{"formula": "HfTiV4H8", "sg": "I-4", "case": "at 16 GPa", "xc": "DFT (PBE)", "V/N [Å3/atom]": 7.3}
{"formula": "Li2CoCl4", "sg": "Cmmm", "case": "ε_[010] = +1.5%, uniaxial", "xc": "DFT (PBEsol)", "maximum spin magnetic moment on a single atom [μB]": 2.464, "strain-induced change in total energy [meV atom⁻¹]": -0.869, "applied uniaxial stress (σ > 0 for tension) [GPa]": -0.065, "expt.": "unstrained Li2CoCl4 (low temperature orthorhombic, Cmmm): ordered moment 2.19 μB (for Co, 3.5 K, neutron powder diffraction)"}
{"formula": "Sc3Al2N5", "sg": "R-3m", "xc": "DFT (PBE)", "calculated electronic band gap [eV]": 0.49}
{"formula": "CdTe", "case": "ε_biax = +1.2% in the (001) plane", "xc": "GW (G0W0@LDA)", "calculated electronic band gap [eV]": 1.06, "expt.": "unstrained CdTe (cubic, F-43m): band gap 1.44 eV (direct)"}
{"formula": "HfTiSi3Ge", "sg": "Cm", "xc": "WC", "density of states N(E) averaged over approximately EF ± 0.4 eV [states/eV per atom]": 0.316}
{"formula": "SnGe2CO8", "sg": "Cmm2", "case": "on the lattice of SnGe2SiO8", "xc": "DFT (PBEsol)", "average nearest-neighbor distance [Å]": 1.678, "avg. NN distance at the C site (6 neighbors) [Å]": 1.885}
{"formula": "Cs2GeCl6", "sg": "Fm-3m", "case": "ε_biax = -1.5% in the (001) plane", "xc": "PBE0@PBE", "calculated direct gap Eg,dir [eV]": 4.182}
{"formula": "Ga3NPAs", "sg": "Cm", "case": "+1% biaxial strain in the (001) plane", "xc": "DFT (PBEsol)", "density of states N(E) averaged over approximately EF ± 0.2 eV [states/eV per atom]": 0.014, "strain-induced change in total energy [meV atom⁻¹]": 1.838, "half-trace of the in-plane stress tensor (compression negative) [GPa]": 1.700}
{"formula": "TaWMo2Se8", "sg": "Pmm2", "xc": "DFT-LDA", "remark": "doubtful", "density of states N(E) averaged over approximately EF ± 0.4 eV [states/eV per atom]": 0.274}
{"formula": "Sr3HfTi2O9", "sg": "P4/mmm", "case": "-0.8% biaxial strain in the (110) plane", "xc": "r2SCAN meta-GGA", "out-of-plane strain ε⊥ for the (110) orientation [%]": 0.519}
{"formula": "SnSrHf2O6", "sg": "Amm2", "xc": "r2SCAN meta-GGA", "unit-cell edge length a [Å]": 8.196, "b-axis lattice constant [Å]": 5.804, "length of lattice vector c [Å]": 5.892, "theoretical density [g/cm³]": 7.812, "average nearest-neighbor distance [Å]": 2.104}
{"formula": "HfZrSe4", "sg": "Cmmm", "xc": "SCAN", "V/N [Å3/atom]": 26.1}